Computed values

DFT-HSE06 run on HgGaF₄ [P-1, no. 2] finished: calculated direct band gap = 4.05 eV, calculated band-gap energy (incl. SOC) = 4.00 eV
DFT-HSE06 run on BaMgAlI₇ [P1, no. 1] finished: calculated direct band gap = 3.94 eV, calculated band-gap energy (incl. SOC) = 3.74 eV
DFT-r2SCAN run on CsTlO₂ [C2/m, no. 12] finished: calculated direct band gap = 2.16 eV
DFT-HSE06 run on RbClF₂ [I4/mcm, no. 140] finished: calculated direct band gap = 5.24 eV
DFT-HSE06 run on sodium tin tribromide [Cm, no. 8] finished: calculated direct band gap = 3.20 eV
DFT-HSE06 run on Cs2PoSe2 [Immm] finished: calculated direct band gap = 1.15 eV, calculated band-gap energy (incl. SOC) = 1.40 eV
DFT-HSE06 run on Na2Pd3O4 [Immm] finished: calculated direct band gap = 2.01 eV
DFT-HSE06 run on bismuth oxyselenide [I4/mmm, no. 139] finished: calculated direct band gap = 2.13 eV
DFT-HSE06 run on BaMg2Sb2 [P-3m1] finished: calculated direct band gap = 2.11 eV
DFT-HSE06 run on rubidium germanium trichloride [Pna2₁, no. 33] finished: calculated direct band gap = 3.59 eV; vs experimental value: RbGeCl3 (P21/m): optical gap 3.9 eV (powder, UV-visible absorption edge)
DFT-HSE06 run on ordered Ga₀.₇₅Al₀.₂₅S [P2₁/m, no. 11] finished: calculated direct band gap = 2.47 eV
DFT-HSE06 run on cubic double perovskite Cs₂KInCl₆ finished: calculated direct band gap = 5.05 eV
DFT-HSE06 run on LuCl3 [Fm-3m] finished: calculated direct band gap = 3.92 eV
r2SCAN+U run on Li₇Cr₂O₆F₃ [P-1, no. 2] finished: calculated direct band gap = 1.02 eV
DFT-HSE06 run on lithium calcium orthosilicate [Pmn2₁, no. 31] finished: calculated direct band gap = 7.09 eV
DFT-HSE06 run on Ba2BiInO6 [Fm-3m] finished: calculated direct band gap = 0.89 eV
DFT-HSE06 run on CaPdF₄ [I4/mcm, no. 140] finished: calculated direct band gap = 3.43 eV
DFT-HSE06 run on In₄GeSiS₄ [P3m1, no. 156] finished: calculated direct band gap = 1.73 eV, volumetric mass density = 4.09 g/cm^3, decomposition energy ΔEd (compound minus competing phases) = 19 meV/atom
DFT-HSE06 run on Rb₂AgTaS₄ [Fddd, no. 70] finished: calculated direct band gap = 3.50 eV
DFT-HSE06 run on SrCd(SeCN)₄ [P-1, no. 2] finished: calculated direct band gap = 4.03 eV
DFT-HSE06 run on Rb₂TlGe₃F₉ [P3c1, no. 158] finished: calculated direct band gap = 5.26 eV, calculated band-gap energy (incl. SOC) = 4.67 eV
DFT-HSE06 run on 2H-molybdenum(IV) selenide [P6₃/mmc, no. 194] finished: calculated direct band gap = 1.80 eV; vs experimental value: smallest direct gap 1.42 eV (bulk)
DFT-HSE06 run on KGa₂AsSe₂ [P-4m2, no. 115] finished: calculated direct band gap = 1.72 eV
DFT-HSE06 run on ZrAsBr [Pmmn] finished: calculated direct band gap = 0.98 eV